Simulation summary

Task: estimate the DFT-r2SCAN result for ordered In$_{0.5}$Ga$_{0.5}$N [P3m1].
Answer: volume 13.5 Å³ per atom

Q: What does PET-OMAD-S (machine-learned potential) give for Pb2HgTe3 [P-3m1]?
A: The volume is 31.2 Å³ per atom.

Task: estimate the DFT-PBE result for ordered KI$_{0.5}$Cl$_{0.5}$ [P4/mmm].
Answer: volume 40.2 Å³ per atom

Q: What does DFT-PBE give for fcc Ti (external pressure of 8 GPa)?
A: The volume is 16.3 Å³ per atom.
Experiment gives Ti (P63/mmc) at ambient pressure a volume of 17.64 Å³/atom (diffraction).

Task: estimate the GFN1-xTB (tight binding) result for fcc Ir [Fm$\bar{3}$m].
Answer: volume 15.3 Å³ per atom
As measured, it has a volume of 14.15 Å³/atom (diffraction).

Q: What does WC give for bcc Na (external pressure of 4 GPa)?
A: The volume is 27.3 Å³ per atom.
Experimentally, Na (Im-3m) at ambient pressure has a volume of 37.71 Å³/atom (5 K, diffraction).

Task: estimate the PET-MAD-S 1.6 (machine-learned potential) result for sphalerite ZnSe ((001) plane strained biaxially by +2.25%).
Answer: volume 23.2 Å³ per atom
In the lab, unstrained ZnSe (F-43m) shows a volume of 22.76 Å³/atom (diffraction).

Task: estimate the GFN1-xTB (tight binding) result for cubic BP ((001) plane strained biaxially by +1.2%).
Answer: volume 12.2 Å³ per atom
Measurements on unstrained BP (F-43m) find a volume of 11.77 Å³/atom (diffraction).